formula & symmetry & system & functional & remark & bulk modulus [GPa] & experiment \\
\hline
AgCuRu & P3m1 & - & r2SCAN & - & 179 & - \\
ordered CdSe0.25S0.75 & P-43m & - & PBEsol & - & 59 & - \\
sodium indium selenide (NaInSe2) & R-3m & - & PBEsol & - & 42 & - \\
defect chalcopyrite Ga2HgS4 & - & - & PBEsol & - & 41 & bulk modulus = 48.1 GPa (defect chalcopyrite, powder, high-pressure experiment) \\
rock-salt ScSe & Fm-3m & - & PBEsol & - & 92 & - \\
MgGeN2 & R3m & -1.2% biaxial strain in the (0001) plane & PBEsol & - & 150 & - \\
rutile GeO2 & P42/mnm & +0.5% biaxial strain in the (001) plane & PBEsol & - & 219 & unstrained GeO2 (rutile structure, P42/mnm): bulk modulus = 257.6 GPa (298 K, adiabatic) \\
vanadium nitride (VN) & P-6m2 & constrained to the TaN lattice & PET-OMAD-S (machine-learned potential) & - & 115 & VN (B1, Fm-3m): bulk modulus = 268 GPa (film on MgO substrate) \\
antiperovskite Sr3NSb & Pm-3m & +2.4% biaxial strain in the (111) plane & PBEsol & - & 43 & - \\
LaScO3 & P-6m2 & - & PBEsol & - & 116 & - \\
B1 AgBr & - & under an applied pressure of 4 GPa & PBEsol & - & 73 & AgBr (rock salt, Fm-3m) at ambient pressure: bulk modulus = 40.6 GPa (298 K, adiabatic, ultrasonic pulse) \\
B2 NiGa & Pm-3m & - & PBE & - & 152 & - \\
pyrite-type RuS2 & Pa-3 & - & PBEsol & - & 197 & - \\
Al2InP2As & P3m1 & - & GFN1-xTB (tight binding) & - & 66 & - \\
RbO3Cl & R3m & constrained to the RbO3Br lattice & MACE-MPA-0 (machine-learned potential) & doubtful: it relaxed to a cell whose proportions differ from the given one's by over 8% & 15 & - \\
hafnium scandium boride (HfSc3B8) & P6/mmm & - & PBEsol & - & 217 & - \\